DFT results

We ran rVV10 on cubic magnesium germanide and found that its isotropic shear modulus is 41.3 GPa, its isotropic Young's modulus is 96.7 GPa, its isotropic Poisson's ratio is 0.169, its elastic constant C11 is 104 GPa, its elastic constant C12 is 20.9 GPa and its elastic constant C13 is 20.9 GPa. Experimentally, it has a shear modulus of 46.9 GPa (single crystal, isotropic average of measured single-crystal elastic constants), a C11 of 117.9 GPa (sound velocities) and a C12 of 23 GPa.
When rock-salt lanthanum monosulfide is calculated with r2SCAN+rVV10, the isotropic shear modulus is 42.3 GPa, the isotropic Young's modulus is 109 GPa, the isotropic Poisson's ratio is 0.292, the elastic constant C11 is 212 GPa, the elastic constant C12 is 25.9 GPa and the elastic constant C13 is 25.9 GPa.
We ran revPBE+D3 on europium (Im-3m) and found that its isotropic shear modulus is 8.83 GPa, its isotropic Young's modulus is 22.0 GPa, its isotropic Poisson's ratio is 0.248, its elastic constant C11 is 17.7 GPa, its elastic constant C12 is 13.0 GPa and its elastic constant C13 is 13.0 GPa. Experimentally, Eu (bcc, Im-3m) has a shear modulus of 7.8 GPa (300 K), a Young's modulus of 18.2 GPa (298 K) and a Poisson's ratio of 0.152.
When AlB2-type scandium diboride (P6/mmm) is calculated with MS2, the isotropic shear modulus is 211 GPa, the isotropic Young's modulus is 468 GPa, the isotropic Poisson's ratio is 0.111, the elastic constant C11 is 537 GPa, the elastic constant C12 is 49.3 GPa and the elastic constant C13 is 63.8 GPa. Experiment gives it a Young's modulus of 480 GPa (experiment quoted from Levchenko et al.).
When chalcopyrite zinc germanium arsenide (I-42d) is calculated with PBE0, the isotropic shear modulus is 44.0 GPa, the isotropic Young's modulus is 109 GPa, the isotropic Poisson's ratio is 0.240, the elastic constant C11 is 111 GPa, the elastic constant C12 is 48.5 GPa and the elastic constant C13 is 50.3 GPa.
We ran HSE06+D3 on rock-salt rubidium iodide (Fm-3m) and found that its isotropic shear modulus is 5.87 GPa, its isotropic Young's modulus is 15.3 GPa, its isotropic Poisson's ratio is 0.306, its elastic constant C11 is 35.8 GPa, its elastic constant C12 is 1.9 GPa and its elastic constant C13 is 1.9 GPa. As measured, it has a shear modulus of 5 GPa, a Young's modulus of 13.04 GPa (NaCl structure, polycrystal, 298 K, Voigt-Reuss-Hill average of single-crystal constants, from single-crystal elastic constants), a Poisson's ratio of 0.298 (rock salt, 300 K, Hill average of measured single-crystal constants, ultrasonic pulse), a C11 of 25.56 GPa (cubic, single crystal, 300 K) and a C12 of 3.58 GPa (single crystal, 240 K).
When diamond (carbon) is calculated with r2SCAN+D3, the isotropic shear modulus is 554 GPa, the isotropic Young's modulus is 1183 GPa, the isotropic Poisson's ratio is 0.0669, the elastic constant C11 is 1120 GPa, the elastic constant C12 is 123 GPa and the elastic constant C13 is 123 GPa. Experimentally, it has a shear modulus of 511.1 GPa (diamond, single crystal, unrelaxed, resolved on {111}<110> slip system, from measured elastic constants), a Young's modulus of 1200 GPa (diamond, 298 K), a Poisson's ratio of 0.067 (diamond), a C11 of 1076 GPa (diamond, single crystal, 298 K, adiabatic) and a C12 of 125 GPa (diamond, 300 K).
We ran r2SCAN+D3 on Ba (Im-3m) and found that its isotropic shear modulus is 6.20 GPa, its isotropic Young's modulus is 15.0 GPa, its isotropic Poisson's ratio is 0.211, its elastic constant C11 is 13.2 GPa, its elastic constant C12 is 6.4 GPa and its elastic constant C13 is 6.4 GPa. Measurements on it find a shear modulus of 4.86 GPa (A2, 298 K), a Young's modulus of 12.85 GPa (bcc (A2), 298 K), a Poisson's ratio of 0.276 (bcc (A2)), a C11 of 12.6 GPa (single crystal) and a C12 of 8 GPa (single crystal).
When NaLiHSiB3O8 (P21/c) is calculated with LDA, the isotropic shear modulus is 38.7 GPa, the isotropic Young's modulus is 96.0 GPa, the isotropic Poisson's ratio is 0.242, the elastic constant C11 is 122 GPa, the elastic constant C12 is 33.0 GPa and the elastic constant C13 is 15.9 GPa.
When hexagonal rhenium diboride (P63/mmc) is calculated with rev-vdW-DF2, the isotropic shear modulus is 274 GPa, the isotropic Young's modulus is 649 GPa, the isotropic Poisson's ratio is 0.184, the elastic constant C11 is 644 GPa, the elastic constant C12 is 160 GPa and the elastic constant C13 is 127 GPa. In experiments on it, the shear modulus is 273 GPa (hexagonal ReB2 type, 295 K, resonant ultrasound spectroscopy), the Young's modulus is 712 GPa, the Poisson's ratio is 0.163 (polycrystal, 300 K, resonant ultrasound spectroscopy), the C11 is 674 GPa (hexagonal ReB2 type, 295 K, resonant ultrasound spectroscopy), the C12 is 192 GPa (hexagonal ReB2 type, 295 K, resonant ultrasound spectroscopy) and the C13 is 185 GPa (295 K, resonant ultrasound spectroscopy).
We ran HSE06 on MnP-type nickel monosilicide (Pnma) and found that its isotropic shear modulus is 94.6 GPa, its isotropic Young's modulus is 242 GPa, its isotropic Poisson's ratio is 0.282, its elastic constant C11 is 300 GPa, its elastic constant C12 is 178 GPa and its elastic constant C13 is 94.5 GPa. In experiments on NiSi (Pnma), the Young's modulus is 132 GPa (average in polycrystalline thin film).
We ran revPBE on B2 MgAg (Pm-3m) and found that its isotropic shear modulus is 26.7 GPa, its isotropic Young's modulus is 69.5 GPa, its isotropic Poisson's ratio is 0.302, its elastic constant C11 is 74.4 GPa, its elastic constant C12 is 50.6 GPa and its elastic constant C13 is 50.6 GPa. As measured, it has a C11 of 85.35 GPa (beta', single crystal, 200 K) and a C12 of 56.35 GPa (single crystal, 300 K, ultrasonic pulse-echo).